Calculated properties

WC run on PbAgCoFe (space group F-43m, cubic), keeping the FeCoCuPb lattice finished: magnetic moment per atom = 1.01 μB/atom
DFT-LDA run on CuCdO2 (space group P3m1, trigonal), uniaxial strain ε = +2.4% along [0001] finished: magnetic moment per atom = 0.00 μB/atom
PBE+D2 run on Fe3ZnC (space group Pm-3m) finished: magnetic moment per atom = 0.82 μB/atom
DFT (PBEsol) run on AlV2O4 (space group Imma, orthorhombic) finished: magnetic moment per atom = 0.71 μB/atom
DFT (PBEsol) run on Pb2HfRuO6 (space group I4/m), +1.2% biaxial strain in the (110) plane finished: magnetic moment per atom = 0.20 μB/atom
DFT (PBE) run on GaMnNi2 (space group Fm-3m, cubic) finished: magnetic moment per atom = 1.04 μB/atom [measured: saturation moment per atom 1 μB (bulk samples)]
PBE+U run on InCoF5 (space group Cmcm, orthorhombic) finished: magnetic moment per atom = 0.00 μB/atom
DFT (PBEsol) run on NiPtFeMn (space group Pmmm, orthorhombic), +2% equibiaxial strain in (100), other strain components zero (remark: not the ground state) finished: magnetic moment per atom = 1.53 μB/atom
DFT (PBEsol) run on NiBrI, two-dimensional structure finished: magnetic moment per atom = 0.66 μB/atom
DFT (PBEsol) run on NiPdPtFe (space group Pmmm, orthorhombic), uniaxial strain ∥ [001]: +2%, transverse dimensions constant finished: magnetic moment per atom = 1.20 μB/atom
DFT (PBEsol) run on Cu3NbTi (space group I4mm, tetragonal), strained +2.25% in shear between [110] and [001] finished: magnetic moment per atom = 0.04 μB/atom
DFT (PBE) run on IrCo3 (space group Pmm2, orthorhombic) finished: magnetic moment per atom = 1.30 μB/atom
DFT (PBEsol) run on Nb3MnSe6 (space group P6322) finished: magnetic moment per atom = 0.42 μB/atom
DFT (PBE) run on Co6MoW (space group P-6m2, hexagonal), -0.8% biaxial strain parallel to (11-20) finished: magnetic moment per atom = 0.22 μB/atom
DFT (PBE) run on Al2GaMn2Ge (space group P4mm, tetragonal), -1.6% biaxial strain parallel to (001) finished: magnetic moment per atom = 0.65 μB/atom
hybrid DFT (HSE06) run on Mn2Cd4Se3Te3 (space group Pm, monoclinic), -3.6% biaxial strain parallel to (001) finished: magnetic moment per atom = 0.83 μB/atom
DFT (PBEsol) run on TiY3O6 (space group P-62m, hexagonal), +0.75% biaxial strain parallel to (0001) finished: magnetic moment per atom = 0.08 μB/atom
DFT (r2SCAN) run on antiferrodistortive TiEuO3 finished: magnetic moment per atom = 1.39 μB/atom [measured: saturation moment per atom 1.386 μB (powder, in a saturating field, 1.3 K, saturation magnetisation above 1.4 T)]
r²SCAN+rVV10 run on RuBiO3 (space group R3m, rhombohedral), keeping the BiAlO3 lattice (remark: doubtful) finished: magnetic moment per atom = 0.20 μB/atom
AM05 run on gamma-Ni finished: magnetic moment per atom = 0.61 μB/atom [measured: saturation moment per atom 0.6 μB (fcc)]
DFT (PBEsol) run on VHfGeO6 (space group P3m1, trigonal), under 10 GPa finished: magnetic moment per atom = 0.11 μB/atom
DFT (r2SCAN) run on SnCdCu2O4 (space group P-3m1, trigonal), under 16 GPa finished: magnetic moment per atom = 0.07 μB/atom
HSE03 run on rutile MnF2 (space group P42/mnm, tetragonal) finished: magnetic moment per atom = 0.00 μB/atom
DFT-LDA run on GeMnO3 (space group R-3, rhombohedral) finished: magnetic moment per atom = 0.60 μB/atom